Computed values

Task: estimate the PBEsol result for monoclinic MoAs2 (C2/m) (initialized in the C2 phase).
Answer: volume 16.6 Å³/atom
In experiments on MoAs2 (C2), the volume is 16.77 Å³/atom (diffraction).

Task: estimate the rev-vdW-DF2 result for P-Cu2WS4 (-1.5% (001) biaxial strain).
Answer: volume 21.4 Å³/atom

Q: What does PBE+D3(BJ) give for rhombohedral TaSe2 (R-3m)?
A: The volume is 21.5 Å³/atom.
In the lab, TaSe2 (P63/mmc) shows a volume of 21.67 Å³/atom (diffraction).

Q: What does PET-OMAD-S (machine-learned potential) give for monoclinic TaNbW2Se8 (Pm)?
A: The volume is 19.8 Å³/atom.

Task: estimate the PET-OMAD-S (machine-learned potential) result for rock-salt TaC (+1.5% strain applied along the [111] axis).
Answer: volume 11.0 Å³/atom
In experiments on unstrained TaC (Fm-3m), the volume is 11.04 Å³/atom (diffraction).

Task: estimate the vdW-DF result for orthorhombic SnCaHf2O6 (Amm2).
Answer: volume 14.7 Å³/atom

Q: What does MACE-MPA-0 (machine-learned potential) give for breathing pyrochlore CuGaCr4S8?
A: The volume is 17.8 Å³/atom.

Task: estimate the Vashishta (force field) result for alpha-cristobalite SiO2 (-1% strain applied along the [001] axis).
Answer: volume 13.4 Å³/atom
In experiments on unstrained SiO2 (P41212), the volume is 14.40 Å³/atom (338 K, diffraction).

Task: estimate the rev-vdW-DF2 result for hexagonal Ga2BiCl (P-6m2).
Answer: volume 29.4 Å³/atom

Q: What does PBEsol give for HfSi2O6 (C222)?
A: The volume is 17.0 Å³/atom.

Q: What does r²SCAN give for face-centered cubic Pt?
A: The volume is 15.4 Å³/atom.
In experiments on Pt (Fm-3m), the volume is 15.08 Å³/atom (diffraction).

Task: estimate the PET-MAD-S 1.6 (machine-learned potential) result for hexagonal WC (P63/mmc).
Answer: volume 10.5 Å³/atom
Experiment gives WC (P-6m2) a volume of 10.32 Å³/atom (diffraction).

Task: estimate the r²SCAN result for cubic TiSi (F-43m) (at 12 GPa).
Answer: volume 21.1 Å³/atom

Q: What does r²SCAN give for orthorhombic ordered Zr0.25Ti0.75Si (Cmc21)?
A: The volume is 15.6 Å³/atom.

Q: What does PBE give for MnO2 (P42nm)?
A: The volume is 9.4 Å³/atom.
In experiments on MnO2 (P42/mnm), the volume is 9.26 Å³/atom (diffraction).

Q: What does PET-OMat-S (machine-learned potential) give for monoclinic Na2CuF4 (P21/c)?
A: The volume is 12.8 Å³/atom.
Experiment gives Na2CuF4 (P21/c) a volume of 12.26 Å³/atom (diffraction).

Task: estimate the PBEsol result for YInF6 (P4/mmm).
Answer: volume 19.1 Å³/atom

Task: estimate the PET-OMat-S+D3(BJ) (machine-learned potential) result for trigonal ordered MgBr1.5I0.5 (P3m1) (at 1 GPa).
Answer: volume 26.9 Å³/atom

Task: estimate the PBEsol result for trigonal MgCdZn2S4 (P3m1) (+1% (0001) biaxial strain).
Answer: volume 21.6 Å³/atom

Q: What does rigid-ion Morse (force field) give for tetragonal MgCo4O5 (I-4m2)?
A: The volume is 12.0 Å³/atom.

Task: estimate the EAM (force field) result for Co2PtPd (P4/mmm).
Answer: volume 13.0 Å³/atom

Task: estimate the LDA+U result for tetragonal Pb2ZrTiO6 (I4/m).
Answer: volume 12.8 Å³/atom

Task: estimate the PBEsol+SOC result for tetragonal ordered Si0.5Ge0.5 (I-4m2).
Answer: volume 16.6 Å³/atom

Q: What does GFN1-xTB (tight binding) give for rhombohedral ordered In0.5Ga0.5N (R3m)?
A: The volume is 14.9 Å³/atom.

Q: What does PET-OMat-S (machine-learned potential) give for Ga6N5P (P3m1)?
A: The volume is 13.0 Å³/atom.

Task: estimate the EAM (force field) result for tetragonal TaNi2 (I4/mmm) (at 15 GPa) (remark: doubtful: it relaxed to a cell whose proportions differ from the given one's by over 8%).
Answer: volume 11.5 Å³/atom
Experimentally, TaNi2 (I4/mmm) at ambient pressure has a volume of 13.23 Å³/atom (diffraction).

Q: What does MACE-MPA-0 (machine-learned potential) give for monoclinic TiMoH (Cm) (-0.8% (100) biaxial strain)?
A: The volume is 11.5 Å³/atom.

Task: estimate the PBE result for monoclinic Nb2Mo2Se5S (Pm) (+0.8% (001) biaxial strain).
Answer: volume 19.8 Å³/atom

Q: What does GFN1-xTB (tight binding) give for zinc-blende CuBr?
A: The volume is 24.5 Å³/atom.
Experiment gives CuBr (F-43m) a volume of 23.09 Å³/atom (diffraction).

Q: What does PBEsol give for orthorhombic Si2N2O (Cmc21) (-1.2% (001) biaxial strain)?
A: The volume is 11.7 Å³/atom.
In the lab, unstrained Si2N2O (Cmc21) shows a volume of 11.76 Å³/atom (diffraction).

Task: estimate the PBEsol result for orthorhombic ScTaInAs (Pmmn).
Answer: volume 20.3 Å³/atom

Task: estimate the PET-OMat-S+D3(BJ) (machine-learned potential) result for hexagonal InGaSSe (P-6m2).
Answer: volume 25.3 Å³/atom